1. Cu2GeTeSe2 in Cmc21: HSE06+D3 net spin moment 0.00 μ_B/atom
2. MgGeTeO6 in #163: DFT-HSE06 net spin moment 0.00 μ_B/atom
3. Ti8ON3 in #12: DFT-r2SCAN net spin moment 0.00 μ_B/atom
4. olivine-type Ca2GeS4: r2SCAN+rVV10 net spin moment 0.00 μ_B/atom
5. BaCdAsH in #129: r2SCAN+rVV10 net spin moment 0.00 μ_B/atom
6. Y2CrSbO7 in Imma: r2SCAN+U (remark: the magnetic order is undecided) net spin moment 0.27 μ_B/atom; vs measured: Y2CrSbO7 (pyrochlore, Cr/Sb disordered, Fd-3m): saturation moment per atom = 0.2355 μB (powder, in a saturating field, SQUID magnetometry)
7. Ba5In2Sb6 in #55: r2SCAN+rVV10 net spin moment 0.00 μ_B/atom
8. HfZr2O in #15: r2SCAN+rVV10 net spin moment 0.00 μ_B/atom
9. Pd4GaSn in #62: DFT-r2SCAN net spin moment 0.00 μ_B/atom
10. wurtzstannite copper zinc germanium sulfide: DFT-r2SCAN net spin moment 0.00 μ_B/atom
11. Ti5Be3 in #123: DFT-r2SCAN net spin moment 0.00 μ_B/atom
12. MgAgIn2 in #139: DFT-r2SCAN net spin moment 0.00 μ_B/atom